DFT results

DFT (PBEsol) run on ordered Ta0.5Nb0.5W3 (space group P4/mmm) finished: atomic volume = 16.0 Å3/atom
HSE06 hybrid DFT run on Fe2P-type Pt2Ge (space group P-62m) (remark: doubtful: it includes the strain energy of another functional's geometry) finished: E_f = -0.54 eV per atom
MACE-MPA-0 (machine-learned potential) run on InAl3N2As2 (space group P3m1) (remark: without LO-TO splitting) finished: top zone-centre optical mode = 659 1/cm
HSE06 hybrid DFT run on IrMoZrHf (space group P4mm) finished: atomic volume = 17.8 Å3/atom
r2SCAN+D3(BJ) run on ZnHg3CdS5 (space group R3m), at 1.5 gigapascals finished: calculated band gap = 0.39 eV
DFT (PBEsol) run on orthorhombic zirconium(IV) molybdate, ε_[010] = +2%, uniaxial finished: atomic volume = 18.2 Å3/atom [observed: unstrained ZrMo2O8 (Pmn21): volume = 17.87 Å³/atom (diffraction)]
vdW-DF-cx run on Cu2Be2Ca3As4 (space group P-3m1) (remark: doubtful: it includes the strain energy of another functional's geometry) finished: E_f = -0.73 eV per atom
DFT (PBEsol) run on AuAgNi2 (space group P2/m) finished: lowest Γ-point phonon frequency excluding acoustic modes (imaginary reported as negative) = 22.24 1/cm
vdW-DF-cx run on RhCoIr2Ba2B4 (space group C222) finished: DOS within ~0.4 eV of EF = 0.322 states/eV per atom, alloy formation enthalpy from the I-4m2 parent compounds BaIrRhB2 and BaIrCoB2 = 4.141 meV/atom
r2SCAN meta-GGA run on GaAlS2Te (space group Cc) finished: electron effective mass m* = 0.42 m_e
r2SCAN meta-GGA run on Zn2ScSbS5O (space group P1) finished: E_f = -1.04 eV per atom
r2SCAN meta-GGA run on MgNiAgIn (space group F-43m) finished: electron-phonon coupling strength λ = 0.317, electronic mean free path at room temperature = 13.94 nm
HSE06 hybrid DFT run on TaHfScO6 (space group P42nm) finished: calculated smallest direct gap = 5.191 eV
AM05 run on hexagonal-diamond Ge (space group P63/mmc) (remark: without LO-TO splitting) finished: top zone-centre optical mode = 288 1/cm [observed: highest zone-centre phonon = 299 cm⁻¹ (4-layer polytype, powder, Raman)]
HSE06 hybrid DFT run on AlZnScO4 (space group R3m), ε_[0001] = +2.4%, uniaxial finished: calculated smallest direct gap = 4.908 eV
PET-MAD-S 1.6 (machine-learned potential) run on Cd2Au5Ag (space group I4/mmm), in the unit cell of AgAu5In2 (remark: without LO-TO splitting) finished: top zone-centre optical mode = 145 1/cm
HSE06 hybrid DFT run on Y2SbO2 (space group I4/mmm) finished: calculated band gap = 0.00 eV
optB88-vdW run on SrPt3Al2 (space group P6/mmm), on the lattice of LaPt3Al2 finished: DOS within ~0.2 eV of EF = 0.275 states/eV per atom
r2SCAN meta-GGA run on Ag2MgSiSe4 (space group I-4) finished: calculated band gap = 1.60 eV
SG4 run on Cu4Au5 (space group I4/mmm) finished: E_f = -0.04 eV per atom
DFT (PBEsol) run on Ca2Pd (space group I4/mcm) (remark: without LO-TO splitting) finished: top zone-centre optical mode = 203 1/cm
HSE06 hybrid DFT run on GaCoRuHf (space group F-43m) finished: Voigt–Reuss–Hill shear modulus = 121.2 GPa, Young's modulus E in the Hill approximation = 304.4 GPa, elastic modulus C11 = 360.1 GPa, elastic modulus C12 = 132.0 GPa, elastic modulus C44 = 126.1 GPa, Poisson's ratio (Voigt–Reuss–Hill average) = 0.256
r2SCAN+SOC run on Zn5Y (space group P6/mmm) finished: E_f = -0.35 eV per atom
DFT-LDA run on Ta2NbVS8 (space group Pmm2) finished: DOS within ~0.4 eV of EF = 0.669 states/eV per atom, maximum atom-resolved spin moment = 0.594 μB